First-principles data

As measured, S3 Sn1 Zr1 (Pnma) has a highest zone-centre phonon of 331.5 cm⁻¹ (single crystal, 5 K, Raman). Calculations on S3 Sn1 Zr1 (Pnma) with revPBE (remark: it relaxed far from the starting structure; without LO-TO splitting) yield a top optical phonon of 315 cm-1.
Experimentally, GeS (Pnma) has an electronic permittivity of 14.8 (along c). With RPBE, we obtain for orthorhombic GeS (Pnma) (remark: it relaxed far from the starting structure) an electronic permittivity of 5.04.
Measurements on Cs2 Ge3 Mg1 Se8 (P212121) find a band gap of 2.04 eV (orthorhombic). With HSE, we obtain for Cs2 Ge3 Mg1 Se8 (P212121) (cell and ions relaxed in r2SCAN+rVV10) a calculated least direct gap of 2.49 eV.
Experimentally, Al1 Ca1 N3 Si1 (orthorhombic, Cmc21) has a band gap of 4.91 eV. Calculations on Al1 Ca1 N3 Si1 (Cc) (r2SCAN-optimized structure) with G0W0@r2SCAN yield a calculated band gap of 5.6 eV.
With MS2, we obtain for Ce1 Cl1 Mo1 O4 (Pc) an energy of formation of -2.6 eV/atom.
Calculations on Ba1 Fe1 O10 Si4 (P4/ncc) with rVV10 yield an energy of formation of -2.7 eV/atom.
With RPBE, we obtain for KIO4 (I41/a) a calculated band gap of 2.5 eV.
Measurements on DyVO4 (I41/amd) find a = 7.12, c = 6.29 Å (powder XRD). With r2SCAN0, we obtain for zircon DyVO4 a lattice constant a of 7.083 Å and a lattice constant c of 6.240 Å.
In the lab, Br5 Pb2 Rb1 (I4/mcm) shows a = 8.43, c = 14.5 Å (K3_4). Calculations on Br5 Pb2 Rb1 (I4/mcm) with vdW-DF3-opt2 yield a lattice constant a of 8.420 Å and a lattice constant c of 14.253 Å.
In experiments on KZnF3 (Pm-3m), the bulk modulus is 79.97 GPa (cubic perovskite, 295 K, adiabatic, from single-crystal elastic constants, ultrasonic pulse). With revPBE, we obtain for perovskite KZnF3 (Pm-3m) a bulk modulus of 61 GPa.
With optB88-vdW, we obtain for Na2Ti2Sb2O (I4/mmm) a net moment of 0.1 μB/atom.
Calculations on α-CdSO4 with PBE0 yield a calculated least direct gap of 6.22 eV.
Experimentally, Cu3SbSe3 (Pnma) has a formation enthalpy of -164 kJ/mol, or -0.243 eV per atom (at 298 K, by electromotive force measurements). With LAK, we obtain for bytízite (Cu3SbSe3) an energy of formation of -0.2 eV/atom.
As measured, Cl1 K1 (Fm-3m) has a highest zone-centre phonon of 145.4 cm⁻¹. With vdW-DF2, we obtain for Cl1 K1 (remark: without LO-TO splitting) a top optical phonon of 147 cm-1.
Measurements on Nb5Ga3 (I4/mcm) find a formation enthalpy of -0.275 eV per atom (give or take 0.018, by direct synthesis calorimetry). With vdW-DF-cx, we obtain for Nb5Ga3 (I4/mcm) an energy of formation of -0.4 eV/atom.
In experiments on Bi1 Cl6 Cs2 Na1 (Fm-3m), the optical gap is 3.1 eV (powder, diffuse reflectance). Calculations on Bi1 Cl6 Cs2 Na1 (Fm-3m) with vdW-DF2 yield a calculated band gap of 3.6 eV.
In the lab, Y2Ti2O7 (Fd-3m) shows a bulk modulus of 170.7 GPa (single crystal, resonant ultrasound spectroscopy). Calculations on pyrochlore Y2Ti2O7 with rev-vdW-DF2 yield a bulk modulus of 194 GPa.
As measured, Ag1 Au1 Te4 (P2/c) has a highest zone-centre phonon of 158 cm⁻¹ (300 K, polarized Raman). Calculations on Ag1 Au1 Te4 (P2/c) with r2SCAN+D4 (remark: without LO-TO splitting) yield a top optical phonon of 172 cm-1.
With revPBE, we obtain for schafarzikite (FeSb2O4) (remark: the highest polar mode's) a TO phonon at Γ of 643 cm⁻¹.
With HSEsol, we obtain for B1 CaS (remark: of the electrons alone, at long wavelengths) a refractive index of 2.13 and a birefringence of 0.000.
Experiment gives O3 Se1 Zn1 (Pbca) a = 6.225, b = 11.976, c = 7.188 Å (diffraction, on the paper's own axes). Calculations on O3 Se1 Zn1 (Pbca) with revPBE (remark: it relaxed far from the starting structure) yield a lattice constant a of 7.509 Å, a lattice constant b of 11.614 Å and a lattice constant c of 7.911 Å.
With HSE, we obtain for rock-salt BaSe (Fm-3m) an elastic constant C33 of 85.3 GPa, an elastic constant C44 of 16.7 GPa and an elastic constant C66 of 16.7 GPa.
Experiment gives NiAl (Pm-3m) a volume of 11.96 Å³/atom (diffraction). With r2SCAN, at 300 K with vibrations, we obtain for CsCl-type NiAl a volume of 12 Å³/atom.
In the lab, Cr1 O4 Sr1 (P21/c) shows a formation enthalpy of -1435 kJ/mol (monoclinic). Calculations on Cr1 O4 Sr1 (P21/c) with r2SCAN+rVV10 yield an energy of formation of -2.6 eV/atom.
Calculations on marcasite-type FeSe2 (Pnnm) with r2SCANh yield an elastic constant C33 of 233 GPa, an elastic constant C44 of 79.8 GPa and an elastic constant C66 of 118 GPa.
Calculations on Na1 P2 S6 Yb1 (P-1) with rev-vdW-DF2 yield an energy of formation of -0.8 eV/atom.
With r2SCAN+D3, we obtain for B2 LuPd a net moment of 0.0 μB/atom.
With vdW-DF2, we obtain for Pd2HfIn (Fm-3m) an energy of formation of -0.5 eV/atom.
Experimentally, As2Te3 (C2/m) has a band gap of 1.0 eV (monoclinic, 0 K). With vdW-DF3-opt2, we obtain for α-As2Te3 (C2/m) a calculated least direct gap of 0.40 eV.
Calculations on LiInS2 (Pna21) with optB88-vdW yield an energy of formation of -1.0 eV/atom.
In the lab, F4 Sn1 (I4/mmm) shows a volume of 13.01 Å³/atom (diffraction). With GGA-PBE, we obtain for F4 Sn1 (I4/mmm) a volume of 15 Å³/atom.
When YPt (Pnma) is measured, the formation enthalpy is -208 kJ/mol (powder, direct synthesis calorimetry at 1473 K). With LAK, we obtain for FeB-type YPt an energy of formation of -1.3 eV/atom.